{"compound": "AgP₂BiSe₆", "space_group": "R3̄", "system": "atomically thin sheet, 2-layer slab", "method": "r2SCAN+rVV10", "harmonic average of the effective mass of holes over crystal directions [m_0]": 1.116}
{"compound": "Co3Pd", "space_group": "I4/mmm", "system": "Cu substituting for Co (site 2 of 2), 4.17% Cu", "method": "DFT (PBEsol)", "density of states within about 0.4 eV of the Fermi energy [states/eV per atom]": 1.053, "spin polarisation of the electronic states near the Fermi level [%]": -68.82, "cell spin magnetic moment [Bohr magnetons]": 42.48, "largest atomic spin magnetic moment [Bohr magnetons]": 1.803}
{"compound": "Zn₂AgAu₂Ca", "space_group": "P3̄m1", "system": "(112̄0) surface plane, slab thickness = 8.9 Å", "method": "hybrid DFT (HSE06)", "work function Φ [eV]": 3.88}
{"compound": "ordered Mg₀.₅Cd₀.₅Te₀.₂₅S₀.₇₅", "space_group": "Cm", "method": "DFT (PBEsol)", "speed of sound (shear waves, polycrystal) [km s⁻¹]": 2.007, "Debye temperature (elastic) [K]": 227.3}
{"compound": "PtCoWTi", "space_group": "Pmmm", "system": "platinum-site lead, site fraction 1/8", "method": "r2SCAN+rVV10+SOC", "substitution energy E_sub [eV]": 2.77}
{"compound": "Pb4SnSe4Te", "space_group": "R-3m", "system": "(11-20) surface, 6.5 Å film", "method": "DFT (r2SCAN)", "ionisation energy [eV]": 4.14}
{"compound": "In₈RhLa₂", "space_group": "Cmmm", "system": "indium-site mercury (site 1 of 3), site fraction 1/24", "method": "hybrid DFT (HSE06)", "substitution energy E_sub [eV]": 0.07}
{"compound": "AlCu₂Ba", "space_group": "Pmmn", "system": "(010) surface plane, slab thickness = 13.9 Å", "method": "vdW-DF2", "work function Φ [eV]": 3.24}
{"compound": "zircon scandium vanadate", "system": "vanadium-site tantalum, site fraction 1/6", "method": "HSE12", "calculated largest spacing between adjacent energy levels near the Fermi level [eV]": 4.779, "calculated energy gap between occupied and unoccupied states [eV]": 4.779, "experimental value": "undoped ScVO4 (I41/amd): optical gap = 3.49 eV (77 K, lowest band of the luminescence excitation spectrum)"}
{"compound": "SbS₂", "space_group": "C2/m", "method": "HSE06+D3", "mean layer spacing [Å]": 4.937}
{"compound": "ordered Rb₀.₅K₂.₅As", "space_group": "P3m1", "system": "(112̄0) surface plane, slab thickness = 5.8 Å", "method": "DFT (LDA)", "remark": "doubtful: it includes the strain energy of another functional's geometry", "surface energy σ [J/m^2]": 0.20}
{"compound": "ordered Sn₀.₇₅Ge₀.₂₅S₀.₂₅Se₁.₇₅", "space_group": "Cm", "system": "atomically thin sheet, 1L nanosheet", "method": "rVV10", "cleavage energy [J/m^2]": 0.39}